DFT results

At the DFT (PBE) level, the Sc-Ti-Zn compound ScTiZn2 [Fm-3m, no. 225] shows a largest atomic moment of 0.78 μB, a magnetisation of 0.00 T, a size of the spin polarisation at Fermi level of 0.0 % and a lead of parallel spins over the best other order of -10 meV per magnetic atom.

At the DFT (r2SCAN) level, Cs3FeS3 (cesium iron sulfide) [R3m, no. 160] shows a largest atomic moment of 3.52 μB, a magnetisation of 0.00 T and a lead of parallel spins over the best other order of -11 meV per magnetic atom.

Experiment gives EuIn2P2 (P63/mmc) a saturation moment per atom of 1.408 μB (hexagonal layered Zintl phase, single crystal, magnetization). According to r²SCAN+rVV10, EuIn2P2 (europium indium phosphide) [P6_3/mmc, no. 194] (remark: the magnetic order is undecided) has a largest atomic moment of 6.81 μB, a magnetisation of 0.65 T, a size of the spin polarisation at Fermi level of 100 % and a lead of parallel spins over the best other order of 1 meV per magnetic atom.

According to DFT (r2SCAN), breathing pyrochlore CuInCr4Se8 has a largest atomic moment of 2.94 μB and a magnetisation of 0.46 T.

According to DFT (PBE), Cs2FeTiO4 (cesium iron titanium oxide) [I-4, no. 82] has a largest atomic moment of 3.12 μB, a magnetisation of 0.00 T and a lead of parallel spins over the best other order of -8.9 meV per magnetic atom.

At the r²SCAN+U level, Mn9O10 (manganese oxide) [C2/m, no. 12] shows a largest atomic moment of 4.22 μB, a magnetisation of 0.27 T, a size of the spin polarisation at Fermi level of 46 % and a lead of parallel spins over the best other order of -37 meV per magnetic atom.

At the DFT (PBE) level, TaVO4 (tantalum vanadium oxide) [Cmmm, no. 65] shows a largest atomic moment of 1.45 μB, a magnetisation of 0.34 T, a size of the spin polarisation at Fermi level of 97 % and a lead of parallel spins over the best other order of 16 meV per magnetic atom.

At the DFT (r2SCAN) level, Mn3Ag3SbAs2 [P-62m, no. 189] shows a largest atomic moment of 3.95 μB, a magnetisation of 0.00 T, a size of the spin polarisation at Fermi level of 0.0 % and a lead of parallel spins over the best other order of -199.1 meV per magnetic atom.

According to DFT (r2SCAN), the U-Ni-Ru-Al compound U3NiRu2Al3 [P-62m, no. 189] has a largest atomic moment of 1.83 μB, a magnetisation of 0.00 T, a size of the spin polarisation at Fermi level of 0.0 % and a lead of parallel spins over the best other order of -23 meV per magnetic atom.

Experiment gives MnAu4 (I4/m) an ordered moment of 4.15 μB (for Mn, ordered alloy) and a saturation moment per atom of 0.83 μB (Ni4Mo type, 0 K, ordered state). According to DFT (r2SCAN), the Mn-Au compound MnAu4 [I4/m, no. 87] has a largest atomic moment of 4.29 μB, a magnetisation of 0.60 T and a size of the spin polarisation at Fermi level of 5 %.

According to r²SCAN+U, Na3FeOCl4 [P21/m] has a largest atomic moment of 3.81 μB, a magnetisation of 0.00 T and a lead of parallel spins over the best other order of -114 meV per magnetic atom.

At the DFT (r2SCAN) level, EuYAl2O6 (europium yttrium aluminum oxide) [Pmc2_1, no. 26] shows a largest atomic moment of 5.97 μB, a magnetisation of 0.68 T and a lead of parallel spins over the best other order of 0.0 meV per magnetic atom.